Computed values

Ti2NbC2N [P-3m1, trigonal]
functional: r2SCAN
magnetic moment per atom: 0.00 μB per atom

Li2SrPbV2O8 [Pc]
functional: DD-RSH-CAM with spin-orbit coupling
calculated band gap: 5.64 eV

Bi2SnS4 [Pnma]
functional: SCAN
density: 6.08 g/cm³

CsCuTe2S2 [P212121, orthorhombic]
functional: r2SCAN
shear elastic modulus: 5 GPa
elastic modulus: 13 GPa

SnP2 [P-421m, tetragonal]
functional: HSE06
calculated band gap: 1.46 eV

MgCd2As2 [I41/acd, tetragonal]
functional: r2SCAN
shear elastic modulus: 23 GPa
elastic modulus: 61 GPa

V6CoGa [P-4m2, tetragonal]
functional: r2SCAN
enthalpy of formation: -0.20 eV atom⁻¹

Ti2O2N [C2/m]
functional: r2SCAN, from the Fermi surface
mean plasma frequency: 3.26 eV

TaW5ReS22 [P1, triclinic]
functional: r2SCAN with independent particles and HSE06's gap
variation of the optical absorption onset with polarisation: 0.36 eV
IPA optical dielectric constant: 8.29
theoretical maximum solar cell efficiency for a film 500 nm thick: 11.9 %
α(589 nm): 0.00 per μm

Y2Cu3Zn14 [R-3m], (01-12) surface
functional: r2SCAN
E_surf: 1.37 J m⁻²

α-germanium monosulfide
functional: r2SCAN+D4
density: 4.09 g/cm³
formation energy ΔE_cp relative to the most competing phases: 16 meV per atom
measured: density 4.24 g/cm³ (orthorhombic)

La2TaNbO8 [Cm, monoclinic]
functional: DD-r2SCANH with spin-orbit coupling
DD-r²SCANH E_g(min. direct) − E_g(fundamental): 0.18 eV

KAl2GeAs [P63mc, hexagonal]
functional: r2SCAN+rVV10
shear elastic modulus: 30 GPa
elastic modulus: 74 GPa

Cu2ZnGaSi2P3S3(10-1) [P2, monoclinic]
functional: r2SCAN+rVV10
remark: may be polar
E_surf: 0.98 J m⁻²

FeAlN2(102) [P-4m2, tetragonal]
functional: r2SCAN
remark: may be polar
E_surf: 2.31 J m⁻²

Cd2ZnSe3 [Imm2, orthorhombic]
functional: r2SCAN+rVV10
bulk modulus K: 58 GPa

Mn2O3 (dimanganese trioxide) [R-3, rhombohedral]
functional: r2SCAN+U
maximum local moment m_max: 4.06 Bohr magnetons
net magnetization: 0.00 T
energy of the lowest non-ferromagnetic order relative to the ferromagnetic state: -18 meV per magnetic atom
measured: Mn2O3 (Pbca): ordered moment 4.2 μB (for Mn, 2 K, neutron powder diffraction)

BaIr2Be2(100) [Fddd, orthorhombic]
functional: r2SCAN
E_surf: 1.40 J m⁻²

PbCu2Ge2O7 [Cmcm, orthorhombic]
functional: r2SCAN+U
shear elastic modulus: 34 GPa
elastic modulus: 85 GPa

Gd2CrTaO7 [Imma]
functional: r2SCAN+U
remark: the magnetic order is undecided
maximum local moment m_max: 6.85 Bohr magnetons
net magnetization: 0.86 T
energy of the lowest non-ferromagnetic order relative to the ferromagnetic state: -1 meV per magnetic atom

Zn7Al2O14H14Br6F4 [P-1, triclinic]
functional: r2SCAN+rVV10
density: 3.64 g/cm³
formation energy ΔE_cp relative to the most competing phases: 22 meV per atom
atomisation energy per atom: 3.76 eV atom⁻¹

Sr3ThTl2Pb6 [P-3m1]
functional: r2SCAN+rVV10
atomic volume: 32.8 Å³ per atom

InAlTe2I2 [Pc, monoclinic]
functional: r2SCAN+rVV10 with independent particles and HSE06's gap
variation of the optical absorption onset with polarisation: 0.62 eV
IPA optical dielectric constant: 5.93
theoretical maximum solar cell efficiency for a film 500 nm thick: 15.3 %
α(589 nm): 0.00 per μm

LiTaO2 [R-3m]
functional: r2SCAN+rVV10
calculated band gap: 0.00 eV

Li2Ir [P6/mmm, hexagonal]
functional: r2SCAN+rVV10
signed spin polarisation of the current (majority +, minority −): 0.00 %
root mean square Fermi velocity: 10.88 10⁵ m/s
lowest Drude plasma frequency in any crystal direction: 2.94 eV
resistivity–MFP product: 12.1 10⁻¹⁶ Ω m²
resistivity times electron mean free path along the axis where the product is smallest: 4.8 10⁻¹⁶ Ω m²
highest ρλ among the transport axes: 51.4 10⁻¹⁶ Ω m²

Pt2HgCd [I4/mmm, tetragonal]
functional: r2SCAN
magnetic moment per atom: 0.00 μB per atom

Li4CuZnGe2 [P-4m2, tetragonal]
functional: r2SCAN+rVV10
smallest principal plasma frequency ħω_p: 5.37 eV
intermediate principal plasma energy normalized to the largest: 1
solar absorptance of a flat surface: 44 %
light transmittance τ_v of a layer of thickness 10 nm under daylight illumination: 64 %
−Re(ε)/Im(ε) at a wavelength of 633 nm: 0.00
reflectivity at 633 nm: 13 %

IrGaGe [P4mm, tetragonal]
functional: r2SCAN
formation energy ΔE_cp relative to the most competing phases: 180 meV per atom

ullmannite-type IrSbS
functional: HSE06 with spin-orbit coupling where it matters, at 300 K
electron density-of-states effective mass (HSE06): 3.89 mₑ

AgBiTeSe [R3m, rhombohedral]
functional: HSE06+D3
calculated band gap: 0.56 eV

Cd2SbAs [Pca21], (001) surface
functional: r2SCAN+rVV10
E_surf: 0.61 J m⁻²

zinc-blende GeSi
functional: HSE06+D3
enthalpy of formation: 0.02 eV atom⁻¹